Crystal & Space group & Case & Functional & Remark & Result & experiment \\
\hline
ordered Ga$_{0.4}$Al$_{0.6}$P & I$\bar{4}$m2 & lattice fixed to that of Ga$_2$Al$_3$As$_5$ & HSE06 & - & computed VBM–CBM gap 2.33 eV & - \\
SrCO3 & R3m & -2.25% biaxial strain in the (11-20) plane & HSE06 & - & computed VBM–CBM gap 6.35 eV & - \\
InScSe$_3$Zn & Cmcm & +1% isotropic strain within the (010) plane & r²SCAN & - & strain-induced change in total energy 1.327 meV atom⁻¹; mean in-plane normal stress in the tension-positive convention 0.841 GPa & - \\
Bi$_2$In$_5$SbSnTe & P1 & - & MACE-MPA-0+D3(BJ) (machine-learned potential) & - & v$_t$ (polycrystal) 1.368 km s⁻¹; Θ$_D$ (elastic) 138.6 K & - \\
SbTa$_2$Ti & Ama2 & - & r²SCAN & - & average volume per atom 18.1 A^3/atom & - \\
TaPt2 & Immm & at 3 GPa & r²SCAN-L & - & average volume per atom 15.9 A^3/atom & TaPt2 (Cmcm) at ambient pressure: volume 15.90 Å³/atom (diffraction) \\
β-indium monoselenide & - & - & rVV10 & - & average volume per atom 30.9 A^3/atom & - \\
potassium plumbate & Cmc2$_1$ & - & HSE06 & - & computed VBM–CBM gap 2.77 eV & - \\
B2 cobalt aluminide & - & shear strain of +1.5% between the [001] and [110] directions & LDA & - & lowest Γ-point phonon frequency excluding acoustic modes (imaginary reported as negative) 340.4 cm⁻¹ & - \\
MgPd5 & Cmmm & +1.2% biaxial strain in the (001) plane & EAM (force field) & - & strain-induced change in total energy 1.052 meV atom⁻¹; mean in-plane normal stress in the tension-positive convention 0.851 GPa & - \\
SrIn2P2 & R-3m & - & PBEsol & - & average volume per atom 25.7 A^3/atom & SrIn2P2 (P63/mmc): volume 25.86 Å³/atom (90 K, diffraction) \\
ordered InP$_{0.25}$As$_{0.75}$ & P$\bar{4}$m2 & - & r²SCAN & - & computed minimum direct band gap 0.299 eV & - \\
zinc-blende CdSe & F-43m & +3% uniaxial strain along [111] & SevenNet-0 (machine-learned potential) & - & strain-induced change in total energy 3.996 meV atom⁻¹; tension-positive uniaxial stress 1.455 GPa & - \\
Pt$_2$SrTa$_2$ & I4/mmm & - & PBEsol & - & bulk resistivity at room temperature 17.8 uOhm cm & - \\
LuBiO4 & C2/c & - & HSE06 & - & lowest Γ-point phonon frequency excluding acoustic modes (imaginary reported as negative) 75.98 cm⁻¹ & - \\
LiInO2 & R3m & - & PBEsol & doubtful & hole effective mass (harmonic mean over directions) 1.096 m₀ & - \\
tellurium disulfide & R$\bar{3}$m & uniaxial [11$\bar{2}$0] strain of +3.6% & HSE06+D3 & - & average volume per atom 25.6 A^3/atom & - \\
AsHf$_2$Ti$_2$ & P$\bar{3}$m1 & - & LAK & doubtful: the average over energy may be far from the value at the Fermi level itself, and can even change the other way & density of states within about 0.2 eV of the Fermi energy 0.676 states/eV per atom & - \\
At$_2$FLa & R3m & - & LDA & - & average volume per atom 31.3 A^3/atom & - \\
BrCl$_3$Cs$_2$I$_2$Sn & Fmm2 & +1% isotropic strain within the (100) plane & PBEsol & - & average volume per atom 36.1 A^3/atom & - \\
ordered Mg$_{0.2}$Cd$_{0.8}$Se & R3m & -2.4% isotropic strain within the (0001) plane & r²SCAN+D3(BJ)-ATM & - & strain-induced change in total energy 8.874 meV atom⁻¹; mean in-plane normal stress in the tension-positive convention -2.141 GPa & - \\
dehydroxylated pyrophyllite (Al$_2$O$_{11}$Si$_4$) & - & uniaxially strained by +1.5% along [010], zero transverse strain & DD-r²SCANH & - & computed minimum direct band gap 8.789 eV & - \\
Hf2Ta3VC6 & P-3m1 & - & HISS+SOC & - & density of states within about 0.4 eV of the Fermi energy 0.231 states/eV per atom & - \\
Ti3AuN & Pm-3m & +3% biaxial strain in the (001) plane & HISS & doubtful: the cells may be in different spin or electronic states, so their differences needn't come from the stated change & density of states within about 0.2 eV of the Fermi energy 0.199 states/eV per atom; spin polarisation near the Fermi level 0.83 %; maximum atom-resolved spin moment 0.671 Bohr magnetons; strain-induced change in total energy -26.31 meV atom⁻¹ & - \\
orthorhombic SnTi$_3$ & - & - & PET-OMat-S (machine-learned potential) & - & lowest Γ-point phonon frequency excluding acoustic modes (imaginary reported as negative) 44.25 cm⁻¹ & - \\
Au$_2$MgTa & I4/mmm & lattice fixed to that of MgTaIr$_2$ & HISS & - & computed VBM–CBM gap 0.00 eV & - \\
AlCuFeMo & P4mm & - & RPA@PBEsol & doubtful: it includes the strain energy of another functional's geometry & formation energy from the elements -0.04 eV per atom & - \\
monoclinic silver carbonate & - & at a pressure of 7.5 GPa & HSE06 & - & lowest Γ-point phonon frequency excluding acoustic modes (imaginary reported as negative) 22.43 cm⁻¹ & - \\
AsS$_3$Zn & C2/m & +1% isotropic strain within the (001) plane & HSE06+D3 & - & computed VBM–CBM gap 2.65 eV & - \\
AuAlS2 & C2/c & - & evGW0@PBEsol & - & computed minimum direct band gap 1.877 eV & - \\
Pd$_3$Pt & Cmmm & - & LDA & - & density of states within about 0.2 eV of the Fermi energy 1.937 states/eV per atom; mean Fermi velocity ⟨v$_F$⟩ 2.820 10⁵ m/s & - \\
ordered CdS$_{0.2}$Se$_{0.8}$ & R3m & - & PBEsol & - & CBM effective mass 0.06 m₀ & - \\